Calculations on Pb substituting for Ag (site 1 of 2) in Ag2GeS3 (Cc) (1 in 12) with HSE06 hybrid DFT yield a calculated max. energy gap near EF of 1.125 eV and a calculated gap between the highest occupied and lowest unoccupied levels of 0.000 eV. As measured, undoped Ag2GeS3 (Cmc21) has a band gap of 2.04 eV (powder, UV-vis diffuse reflectance).

Calculations on titanium at the gallium position (Ti_Ga) (site 2 of 4) in Ga4CdP4S (#8) (1/12 substitution) with HSE06 hybrid DFT (remark: doubtful) yield a calculated max. energy gap near EF of 1.492 eV.

With DFT-LDA, we obtain for neutral interstitial nitrogen (N_i) in H2HgNCl (#51) (40-atom supercell) a calculated max. energy gap near EF of 1.401 eV and a calculated gap between the highest occupied and lowest unoccupied levels of 0.793 eV.

With r2SCAN meta-GGA, we obtain for CuCrGeS4 (C2/m) a calculated max. energy gap near EF of 0.277 eV and a calculated gap between the highest occupied and lowest unoccupied levels of 0.277 eV.

With HSE06 hybrid DFT, we obtain for a neutral N vacancy (site 3 of 3) in Sc5AlN6 (P-3m1) (48-atom cell) (remark: doubtful) a calculated max. energy gap near EF of 0.571 eV.

With MS1, we obtain for a neutral chlorine vacancy (V_Cl) (next to 5 Li) in CrLi5Cl8 (#65) (28-atom supercell) a calculated max. energy gap near EF of 2.424 eV and a calculated gap between the highest occupied and lowest unoccupied levels of 0.000 eV.

Calculations on ferroelectric orthorhombic hafnium oxide with HISS yield a calculated max. energy gap near EF of 6.960 eV and a calculated gap between the highest occupied and lowest unoccupied levels of 6.960 eV. In the lab, HfO2 (monoclinic, P21/c) shows a band gap of 5.7 eV.

Calculations on cubic BAs (F-43m) with LAK yield a calculated max. energy gap near EF of 1.714 eV and a calculated gap between the highest occupied and lowest unoccupied levels of 1.714 eV. As measured, BAs (F-43m) has a band gap of 1.82 eV (cubic (zinc blende), single crystal, 300 K, UV-visible absorption).

Calculations on a neutral O vacancy (site 4 of 10) in Mg2HfTi3O10 (Cm) (48-atom cell) with HISS yield a calculated max. energy gap near EF of 3.577 eV and a calculated gap between the highest occupied and lowest unoccupied levels of 1.757 eV.

Calculations on Te substituting for Cd in chalcopyrite CdSnP2 (I-42d) (1 in 8) with HSE06 hybrid DFT yield a calculated max. energy gap near EF of 0.855 eV and a calculated gap between the highest occupied and lowest unoccupied levels of 0.855 eV. In the lab, undoped CdSnP2 (chalcopyrite, I-42d) shows a band gap of 1.17 eV (298 K, direct).

With HSE06 hybrid DFT, we obtain for platinum at the magnesium position (Pt_Mg) in magnesium aluminate spinel (1/8 substitution) (remark: doubtful) a calculated max. energy gap near EF of 2.022 eV.

With r2SCAN meta-GGA, we obtain for a neutral Se-on-Bi antisite in Bi2InSe4I (C2/m) (24-atom cell) a calculated max. energy gap near EF of 0.664 eV and a calculated gap between the highest occupied and lowest unoccupied levels of 0.000 eV.